In the lab, SiC (R3m) shows a volume of 10.35 Å³/atom (diffraction).
Task: estimate the PET-OMAD-S (machine-learned potential) result for trigonal silicon carbide in P3m1, #156.
Answer: volume 10.7 Å³/atom

Task: estimate the r²SCAN result for Ti3AlC in Pm-3m.
Answer: volume 14.5 Å³/atom

In experiments on Au2S (Pn-3m), the volume is 21.09 Å³/atom (diffraction).
Q: What does PBE give for Au2S in Pn-3m?
A: The volume is 25.7 Å³/atom.

Task: estimate the PET-OMAD-S (machine-learned potential) result for tetragonal Ga3N2Sb in I-4m2, #119.
Answer: volume 16.2 Å³/atom

Experimentally, V (Im-3m) at ambient pressure has a volume of 13.94 Å³/atom (diffraction).
Task: estimate the MEAM (force field) result for body-centered cubic vanadium (at 8 GPa).
Answer: volume 13.3 Å³/atom

When unstrained ZnSe (F-43m) is measured, the volume is 22.76 Å³/atom (diffraction).
Task: estimate the PET-MAD-S 1.6 (machine-learned potential) result for zincblende zinc selenide (+1.5% biaxial strain in the (001) plane).
Answer: volume 23.0 Å³/atom

In the lab, unstrained Sn (Fd-3m) shows a volume of 34.19 Å³/atom (diffraction).
Task: estimate the r²SCAN result for α-Sn in Fd-3m (+1% biaxial strain in the (001) plane).
Answer: volume 35.8 Å³/atom

When ZnAl2Se4 (I-4) is measured, the volume is 23.58 Å³/atom (diffraction).
Q: What does LDA give for defect chalcopyrite zinc aluminum selenide?
A: The volume is 22.7 Å³/atom.

Measurements on ZrMo2 (Fd-3m) at ambient pressure find a volume of 18.15 Å³/atom (diffraction).
Task: estimate the PBEsol result for cubic Laves phase ZrMo2 (at 5 GPa).
Answer: volume 17.4 Å³/atom

Task: estimate the PBEsol result for hexagonal Au2BiSn in P-6m2, #187.
Answer: volume 23.9 Å³/atom

Task: estimate the rev-vdW-DF2 result for monoclinic thallium bismuth selenide in C2/m, #12.
Answer: volume 30.5 Å³/atom

Q: What does LDA give for TaNbMoC2 in R3m?
A: The volume is 11.9 Å³/atom.

In the lab, RuAl (Pm-3m) at ambient pressure shows a volume of 13.39 Å³/atom (diffraction).
Task: estimate the WC result for B2 ruthenium aluminide (at 10 GPa).
Answer: volume 12.8 Å³/atom

Task: estimate the r²SCAN result for tetragonal ordered Mg0.5Zn0.5O in I4_1/amd, #141.
Answer: volume 9.5 Å³/atom

Task: estimate the LDA result for tetragonal ordered CaTe0.5Se0.5 in P4/mmm, #123.
Answer: volume 27.4 Å³/atom

Experimentally, NaCuO2 (C2/m) has a volume of 11.44 Å³/atom (diffraction).
Task: estimate the PBEsol result for monoclinic sodium cuprate(III) in C2/m, #12.
Answer: volume 11.5 Å³/atom

Q: What does PBE give for trigonal ordered Ga0.5Al0.5P0.5Sb0.5 in P3m1, #156?
A: The volume is 25.1 Å³/atom.

Task: estimate the PBEsol result for rhombohedral magnesium cyanamide in R-3m, #166 (+1.2% biaxial strain in the (0001) plane).
Answer: volume 11.1 Å³/atom

As measured, unstrained ZnO (P63mc) has a volume of 11.90 Å³/atom (298 K, diffraction).
Task: estimate the PBEsol result for zincblende zinc oxide (+1.5% biaxial strain in the (001) plane).
Answer: volume 11.9 Å³/atom

Task: estimate the PBE result for tetragonal Sc2GaC2 in I4/mmm, #139.
Answer: volume 13.9 Å³/atom

In experiments on Al (Fm-3m) at ambient pressure, the volume is 16.41 Å³/atom (diffraction).
Task: estimate the EAM (force field) result for cubic aluminum in Fm-3m, #225 (at 9 GPa).
Answer: volume 15.1 Å³/atom

In the lab, LaCu2 (P6/mmm) shows a volume of 20.76 Å³/atom (diffraction).
Task: estimate the PBE+D3(BJ) result for hexagonal LaCu2 in P6/mmm, #191.
Answer: volume 19.8 Å³/atom

Experiment gives unstrained BaS (Fm-3m) a volume of 32.58 Å³/atom (diffraction).
Task: estimate the PBEsol result for rocksalt barium sulfide in Fm-3m, #225 (+2.4% biaxial strain in the (001) plane).
Answer: volume 33.3 Å³/atom

Q: What does PBEsol give for trigonal HfWNbC3 in P3m1, #156?
A: The volume is 11.1 Å³/atom.